Simulation summary

1. ThMg [Pm-3m], (110) surface: DFT (r2SCAN) surface energy σ 1.09 J m⁻²
2. SrP8 [P-1], (001) surface: DFT (r2SCAN) surface energy σ 0.55 J m⁻²
3. Au3Ca2Y [Cmcm]: r2SCAN+rVV10 bulk elastic modulus 64 GPa
4. (111)-oriented K3O4V surface [P213]: DFT (r2SCAN) (remark: may be polar) surface energy σ 0.40 J m⁻²
5. CaFeO6Si2 [C2/c]: r2SCAN+U bulk elastic modulus 117 GPa [measured: bulk modulus 118 GPa (single crystal, single-crystal X-ray P-V data to 9.97 GPa)]
6. NbPS [Immm]: DFT (r2SCAN) net magnetic moment μ 0.00 μB per atom
7. CdP2Si chalcopyrite: DFT (r2SCAN) net magnetic moment μ 0.00 μB per atom
8. B2Co2Ta [I4/mmm]: DFT (r2SCAN) theoretical density 11.23 g/cm3, decomposition energy ΔEd (compound minus competing phases) 4 meV atom⁻¹, cohesive energy (E_coh) 6.46 eV atom⁻¹, density of states at the Fermi level 0.49 per eV per atom
9. Cd2SSe [P3m1]: Boltzmann equation in r2SCAN proportion of κL due to wave-like phonon tunnelling at 300 K (Boltzmann equation, r2SCAN) 0.71 %, κL,max/κL,min at 300 K (r2SCAN, BTE) 1.01, lowest directional κL at 300 K (r2SCAN, phonon BTE) 8.04 W m⁻¹ K⁻¹, mean phonon Γ/ω at 300 K (r2SCAN BTE) 2.01 %, lattice thermal conductivity (κxx + κyy + κzz)/3 at 300 K (r2SCAN, BTE) 8.11 W m⁻¹ K⁻¹
10. HgSn(BO3)2 [R-3]: hybrid DFT (HSE06) calculated band gap 3.51 eV
11. ScIrGe [P-62m]: DFT (r2SCAN) mean atomic volume 16.4 Å3/atom
12. (01-15)-oriented Ca3SnTe4 surface [R-3m]: r2SCAN+rVV10 surface energy σ 0.47 J m⁻²